Calculated properties

Y2PtCu in Fm-3m | r²SCAN, from the optical spectrum | ħω_p (Drude) 5.28 eV
Ag2I3Br4 in R-3m, wavelength: 288, thickness: 10 | r²SCAN, from the optical spectrum | ħω_p (Drude) 1.56 eV
orthorhombic BiCaI in No. 63 | r²SCAN, from the optical spectrum | ħω_p (Drude) 4.99 eV
Mg2PtCd in Fm-3m, wavelength: 633, thickness: 10 | PBE, from the optical spectrum | ħω_p (Drude) 7.52 eV
orthorhombic NiMgB in No. 62 | r²SCAN, from the optical spectrum | ħω_p (Drude) 4.96 eV
tetragonal Ni2BaAs2 in No. 139 | r²SCAN+rVV10, from the optical spectrum | ħω_p (Drude) 4.58 eV [experiment: plasma energy 4.67 eV (single crystal, in the basal plane, 300 K, reflectance)]
SrMg4 in I4/mmm | r²SCAN, from the optical spectrum | ħω_p (Drude) 6.42 eV
Zr3Se4 in Cmmm, wavelength: 633, thickness: 10 | PBEsol, from the optical spectrum | ħω_p (Drude) 4.47 eV
orthorhombic V6Si5 in No. 72, wavelength: 633, thickness: 10 | r²SCAN, from the optical spectrum | ħω_p (Drude) 2.19 eV
cubic Nb8C7 in No. 212 | r²SCAN, from the optical spectrum | ħω_p (Drude) 3.74 eV
tetragonal CaSbTe2 in No. 123 | r²SCAN+rVV10, from the optical spectrum | ħω_p (Drude) 7.03 eV
1T-Ta2CS2 in P-3m1 | r²SCAN, from the optical spectrum | ħω_p (Drude) 4.14 eV
rhombohedral In7Nb2C in No. 166 | r²SCAN, from the optical spectrum | ħω_p (Drude) 5.26 eV
tetragonal Pd4Se in No. 114 | r²SCAN, from the optical spectrum | ħω_p (Drude) 2.62 eV
cubic ordered Mg0.5Cd0.5 in No. 221 | r²SCAN+rVV10, from the optical spectrum | ħω_p (Drude) 8.54 eV
cubic In2PtNa in No. 225, wavelength: 633, thickness: 10 | PBE, from the optical spectrum | ħω_p (Drude) 6.06 eV
tetragonal Pt3Sr4 in No. 123 | r²SCAN, from the optical spectrum | ħω_p (Drude) 2.16 eV
cubic ordered PdIn0.75Ga0.25 in No. 229, wavelength: 633, thickness: 10 | PBEsol, from the optical spectrum | ħω_p (Drude) 7.17 eV
Ni2In-type Mg2Ge, wavelength: 633, thickness: 10 | PBEsol, from the optical spectrum | ħω_p (Drude) 5.21 eV
tetragonal GaMg3Sr in No. 129 | r²SCAN, from the optical spectrum | ħω_p (Drude) 3.47 eV
CuAu-type BiLi | r²SCAN, from the optical spectrum | ħω_p (Drude) 8.66 eV
hexagonal Be4ScB in No. 191 | r²SCAN, from the optical spectrum | ħω_p (Drude) 3.03 eV
Mg4Pt3 in P4/mmm | r²SCAN, from the optical spectrum | ħω_p (Drude) 5.41 eV
hexagonal SnPd3Po in No. 187 | r²SCAN, from the optical spectrum | ħω_p (Drude) 5.33 eV
hexagonal CoWP2 in No. 194 | r²SCAN, from the optical spectrum | ħω_p (Drude) 4.44 eV
hexagonal PbCa2 in No. 194, wavelength: 300, thickness: 10 | r²SCAN, from the optical spectrum | ħω_p (Drude) 1.52 eV
cubic GaAuMg in No. 216 | r²SCAN, from the optical spectrum | ħω_p (Drude) 7.72 eV
trigonal Ta2N in No. 164 | r²SCAN, from the optical spectrum | ħω_p (Drude) 6.33 eV
tetragonal Mg3LiGe in No. 129 | r²SCAN, from the optical spectrum | ħω_p (Drude) 3.72 eV
ThCr2Si2-type Ir2YSi2 | r²SCAN+rVV10, from the optical spectrum | ħω_p (Drude) 4.50 eV
hexagonal TlCaLi in No. 187 | r²SCAN, from the optical spectrum | ħω_p (Drude) 3.76 eV
ScRh3Ir2 in R-3m | r²SCAN, from the optical spectrum | ħω_p (Drude) 5.52 eV